compound, space group, system, theory, remark, result, experiment
In4Ti7, R-3m, -, MACE-MPA-0 (machine-learned potential), -, volume 19.3 Å³ per atom, -
AuAlB4, P6/mmm, at 3 GPa, HSE12s, -, density of states within about 0.2 eV of the Fermi level 0.098 states/eV per atom, -
LaFI2, R3m, -, rev-vdW-DF2, -, calculated band gap 2.54 eV, -
paraguanajuatite (Bi2Se3), -, uniaxial strain ε = +3% along [1-100], revM11, -, calculated band gap 5.20 eV, "unstrained Bi2Se3 (tetradymite, R-3m): band gap = 0.27 eV (298 K)"
Pt2SnHfS8, P2/m, -, rSCAN, doubtful: it includes the strain energy of another functional's geometry, formation energy -0.77 eV per atom, -
YCd2SrTe4, Cmmm, -, HSE, -, density of states within about 0.4 eV of the Fermi level 0.231 states/eV per atom, -
Al3AuIn3Ge2, P-62m, ε_biax = -1.2% in the (10-10) plane, GGA-PBEsol, -, volume 19.6 Å³ per atom, -
Zr2BP, Cmcm, -, MS1, -, volume 16.4 Å³ per atom, -
NbZrSe3Te, Pm, ε_biax = +1.5% in the (001) plane, r²SCAN, -, calculated band gap 0.00 eV, -
Mn3CrW2, R-3m, -, r²SCAN, doubtful, bulk modulus 187 GPa, -
Ni2PdPtFe6, P4mm, "(001)-plane biaxial strain: -4.5%, cell clamped out of plane", HISS, -, calculated band gap 0.00 eV, -
LiNbO3-type ZnTiO3, R3c, -, rigid-ion Morse (force field), -, bulk modulus 203 GPa, -
CrCdO6I, P-31c, spins ferromagnetic, HSE, -, largest spin moment on one atom 2.841 μB, -
KNbO3, Pm-3m, -, SCAN, -, volume 12.7 Å³ per atom, KNbO3 (P4mm): volume = 12.98 Å³/atom (diffraction)
WMoO6, -, sheet, PBE0@PBE, -, calculated band gap 3.59 eV, -
MgHg3SSe3, P3m1, -, SG4, -, formation energy -0.40 eV per atom, -
FeC6Ge2N6, P-3, at 2 GPa, r²SCAN+rVV10, "doubtful: the cells may differ in a second way, such as a distortion that only some of them made, so their differences needn't come from the stated change", lattice constant a 6.997 Å; lattice constant c 4.855 Å; density 2.882 g/cm³; change in volume -12.06 %, -
monoclinic BiBaO3, C2/m, -, SevenNet-l3i5 (machine-learned potential), -, formation energy -1.82 eV per atom, -
Pt3SnMoSe10, P3m1, -, GFN1-xTB (tight binding), -, volume 19.0 Å³ per atom, -
Ba2ZnF6, I4/mmm, -1% biaxial strain in the (110) plane, GGA-PBEsol, -, "energy relative to the unstrained cell 1.084 meV/atom; mean in-plane stress, positive in tension -0.848 GPa", -
Ga2Mn2Se5, P-3m1, -, rVV10, not the ground state, Young's modulus (Hill average) 48.84 GPa; elastic constant C11 74.23 GPa; elastic constant C12 26.09 GPa; elastic constant C13 18.96 GPa; elastic constant C33 64.31 GPa; elastic constant C44 13.09 GPa, -
C5H13N3O3, P-1, ε_biax = -2% in the (001) plane, rev-vdW-DF2, doubtful, hole mass (harmonic mean over directions) 7.486 m_e, -
Cr7Ge, Pm-3, -, PET-OMat-S (machine-learned potential), without LO-TO splitting, highest zone-center phonon frequency 309 cm⁻¹, -
Al2In3As5, R3m, -, GGA-PBEsol, -, formation energy -0.27 eV per atom, -
NbY6Se12, R-3, -, LDA, -, density of states within about 0.4 eV of the Fermi level 0.492 states/eV per atom, -
Sn5Ge10Pb, P3m1, -, SG4, -, formation energy 0.11 eV per atom, -
Mg4PdAg2, R-3m, -, r²SCAN, -, elastic constant C33 99.01 GPa; elastic constant C44 28.82 GPa; Poisson's ratio (Hill average) 0.302; longitudinal speed of sound in a polycrystal 4.435 km/s; transverse speed of sound in a polycrystal 2.361 km/s; elastic Debye temperature 293.8 K, -
Ca2RuAu3O6, C2/m, -, GGA-PBEsol, -, calculated band gap 0.00 eV, -
AlAg4Mg3, I4/mmm, at the lattice parameters of Mg3Pd4Al, r²SCAN, -, mean distance to the nearest neighbour 2.691 Å; mean distance from the Ag site to its 14 nearest neighbours 2.886 Å, -
Ca2Ta2O7, Fd-3m, -0.8% uniaxial strain along [111], HSE, -, mean electron effective mass 0.69 electron masses, -
LuYSrF8, C2/c, -, GGA-PBEsol, -, formation energy -4.05 eV per atom, -
MoNi3Si5, P3m1, -, r²SCAN, -, volume 13.4 Å³ per atom, -